Computed values

Q: What does r2SCAN give for Mo4IrRhNi2 (space group P4/mmm)?
A: The formation energy is -0.09 eV/atom.

Task: estimate the PBEsol result for BaCuSnF6 (space group C2).
Answer: formation energy -2.45 eV/atom

Q: What does AM05 give for Ta2MnPt9 (space group P4/mmm) (remark: doubtful: it includes the strain energy of another functional's geometry)?
A: The formation energy is -0.58 eV/atom.

Q: What does HSE06 give for WMnFeGa (space group F-43m) (remark: doubtful: it includes the strain energy of another functional's geometry)?
A: The formation energy is 0.55 eV/atom.

Q: What does PET-OMat-S (machine-learned potential) give for ordered Ta0.5Nb0.5Pd3 (space group P-6m2)?
A: The formation energy is -0.43 eV/atom.

Task: estimate the MACE-MPA-0 (machine-learned potential) result for cubic Laves phase ZrMo2.
Answer: formation energy -0.14 eV/atom
Measurements on it find a formation enthalpy of -17.4 kJ/mol (powder, high-temperature direct synthesis calorimetry).

Task: estimate the SCAN+rVV10 result for Fe2ZnGa (space group I4/mmm) (remark: doubtful: it includes the strain energy of another functional's geometry).
Answer: formation energy -0.11 eV/atom

Q: What does r2SCAN give for Sc4Pt2PdCu (space group R-3m)?
A: The formation energy is -1.01 eV/atom.

Task: estimate the PBEsol result for LaLi5 (space group F-43m).
Answer: formation energy 0.09 eV/atom

Q: What does WC give for PdCu2Si (space group Amm2) (remark: doubtful: it includes the strain energy of another functional's geometry)?
A: The formation energy is -0.23 eV/atom.

Q: What does RPA@r2SCAN give for 1T-tantalum ditelluride (space group P-3m1)?
A: The formation energy is -0.39 eV/atom.

Q: What does MACE-MPA-0 (machine-learned potential) give for HfAuGa (space group P-62m)?
A: The formation energy is -0.47 eV/atom.

Q: What does SevenNet-0 (machine-learned potential) give for Mg2Ru2O7 (space group Fd-3m)?
A: The formation energy is -1.48 eV/atom.

Task: estimate the MACE-MPA-0 (machine-learned potential) result for Ta4RhSn (space group I422).
Answer: formation energy -0.01 eV/atom

Q: What does LDA give for Nb2SnSSe5 (space group P3m1) (remark: doubtful: it includes the strain energy of another functional's geometry)?
A: The formation energy is -0.68 eV/atom.

Task: estimate the RPA@r2SCAN result for V3MoC4 (space group P4/mmm).
Answer: formation energy -0.33 eV/atom

Q: What does PBEsol give for Ti5Ga (space group Cmmm)?
A: The formation energy is -0.21 eV/atom.

Q: What does LDA give for Rb2MgZn2S4 (space group C2/m)?
A: The formation energy is -1.25 eV/atom.

Q: What does r2SCAN-L give for Cd3SnSeTe3 (space group R3m) (remark: doubtful: it includes the strain energy of another functional's geometry)?
A: The formation energy is -0.41 eV/atom.

Q: What does PBEsol give for V6InSn (space group Pm-3)?
A: The formation energy is 0.01 eV/atom.

Q: What does HSE06 give for chromium diphosphide (space group P-6m2)?
A: The formation energy is -0.05 eV/atom.

Task: estimate the WC result for ordered Rb0.5Li1.5S (space group C2/m) (remark: doubtful: it includes the strain energy of another functional's geometry).
Answer: formation energy -1.25 eV/atom

Q: What does r2SCAN give for Mg3Hg2Zn3S8 (space group P3m1)?
A: The formation energy is -1.01 eV/atom.

Task: estimate the MS-PBEl result for Hg2AgSb (space group Amm2) (remark: doubtful: it includes the strain energy of another functional's geometry).
Answer: formation energy 0.07 eV/atom